Computed values

compound & space group & case & experiment & theory & remark & highest optical phonon frequency at Γ [1/cm] \\
\hline
TiPdNiAl & F-43m & - & - & r2SCAN & without LO-TO splitting & 297 \\
BaCaN4 & C2 & ε_biax = -1% in the (001) plane & - & PBEsol & without LO-TO splitting & 1601 \\
AgNaSn2Cl6 & R3 & - & - & SevenNet-0 (machine-learned potential) & without LO-TO splitting & 256 \\
CsCl-type TiRh & - & - & - & PBEsol & without LO-TO splitting & 193 \\
InGa2Al3Sb6 & P3m1 & under 2 GPa & - & PBEsol & without LO-TO splitting & 336 \\
K3YNb2O8 & P-3m1 & - & - & PBEsol & without LO-TO splitting & 887 \\
LuH2S2Cl & P21/m & - & - & MACE-MPA-0 (machine-learned potential) & doubtful: it relaxed to a cell whose proportions differ from the given one's by over 8%; without LO-TO splitting & 2533 \\
CaZnO2 & P-4m2 & - & - & LDA & without LO-TO splitting & 511 \\
WZnAl2 & I-4m2 & ε_biax = +1% in the (001) plane & - & HSE06 & without LO-TO splitting & 344 \\
BaVN3 & Cmcm & at 16 GPa & - & PBEsol & without LO-TO splitting & 1309 \\
Ga4AlP5 & Imm2 & - & - & PBEsol & without LO-TO splitting & 438 \\
Mg2Hg5S7 & R3m & - & - & PET-OMAD-S (machine-learned potential) & without LO-TO splitting & 356 \\
Ca3As2P & P-62m & +1.5% axial strain in the [0001] direction & - & HSE06 & without LO-TO splitting & 408 \\
Pb2GaNbO6 & I4/m & - & - & HSE06 & without LO-TO splitting & 826 \\
Ba2GaNbO6 & Fm-3m & - & - & PET-OMAD-S (machine-learned potential) & without LO-TO splitting & 753 \\
CrSnS2 & R-3m & - & - & PBEsol & not the ground state; without LO-TO splitting & 337 \\
Ag2CdGeSe2Te2 & C2 & +1% uniaxial strain along [010] & - & r2SCAN & without LO-TO splitting & 253 \\
orthorhombic Ga2Se3 & Imm2 & - & - & r2SCAN & without LO-TO splitting & 280 \\
lithium caesium sulphate (CsLiSO4) & F-43m & - & - & r2SCAN & without LO-TO splitting & 1124 \\
rock-salt titanium(IV) carbide & - & +0.5% axial strain in the [110] direction & - & GFN1-xTB (tight binding) & without LO-TO splitting & 383 \\
vacancy-ordered double perovskite cesium hexaiodohafnate & - & - & - & PBEsol & without LO-TO splitting & 151 \\
GeSi3 & P-6m2 & - & Si0.75Ge0.25 (diamond-type random alloy, Fd-3m): highest zone-centre phonon 502 cm⁻¹ (film, 300 K, Raman scattering) & r2SCAN & without LO-TO splitting & 501 \\
α-quartz germanium(IV) oxide & P3_121 & ε_biax = +3% in the (0001) plane & unstrained GeO2 (P3121): highest zone-centre phonon 960 cm⁻¹ (Raman) & SG4 & without LO-TO splitting & 914 \\
Mg2Zn2S3Te & R3m & ε_biax = +1.5% in the (0001) plane & - & SevenNet-l3i5 (machine-learned potential) & without LO-TO splitting & 349 \\